Simulation summary

We ran PET-OMAD-S (machine-learned potential) on P(S) in silver(II) sulfate (AgSO4) (P-1, #2) (sublattice concentration 1/6) and found that its substitution energy E_sub is -1.67 eV. When WPt3Cu2 (P4/mmm, #123) is calculated with EAM (force field) (remark: doubtful: it relaxed to a cell whose proportions differ from the given one's by over 8%), the elastic modulus C44 is 75.91 GPa, the Hill-averaged Poisson ratio is 0.378, the vL (polycrystal) is 3.841 km s⁻¹, the isotropic aggregate VS is 1.701 km s⁻¹ and the Debye temperature derived from elastic moduli is 236.7 K. We ran r2SCAN meta-GGA on a (11-20) slab of Rb4SeTe (R-3m, #166) (8.7 Å thick film) and found that its electron affinity (EA) is 1.66 eV. When a neutral Sn interstitial in Sn3Ge8Si (Cm) (36-atom cell, from the pure elements) is calculated with r2SCAN+D3(BJ) (remark: doubtful), the energy of formation is 3.05 eV. We ran BEEF-vdW on Zn(Al) (site 1 of 2) in RuNiCu2Al4 (Amm2, #38) (sublattice concentration 1/16) and found that its electronic DOS in a window of about ±0.4 eV centered on the Fermi energy is 0.313 states/eV per atom. We ran HISS on a two-dimensional (2D) nanosheet of tin monoselenide (SnSe) (P21/m, #11) (2 ML) (remark: doubtful: the cells may differ in a second way, such as a distortion that only some of them made, so their differences needn't come from the stated change) and found that its electron affinity (EA) is 3.38 eV. Measurements on SnSe (orthorhombic (GeS-type, Pnma)) find an electron affinity of 4.03 eV ((100) face, photoemission plus optical absorption). When a two-dimensional (2D) nanosheet of zirconium diselenide (ZrSe2) (P63mc, #186) (1 layer thick) is calculated with rev-vdW-DF2, the electron affinity (EA) is 5.32 eV. Experiment gives ZrSe2 (P-3m1) an electron affinity of 5.02 eV ((001) face, photoemission threshold minus known band gap). We ran DFT (PBEsol) on a (100) slab of CuSn2 (Pnma, #62) (8.0 Å thick film) and found that its electronic DOS in a window of about ±0.2 eV centered on the Fermi energy is 0.450 states/eV per atom.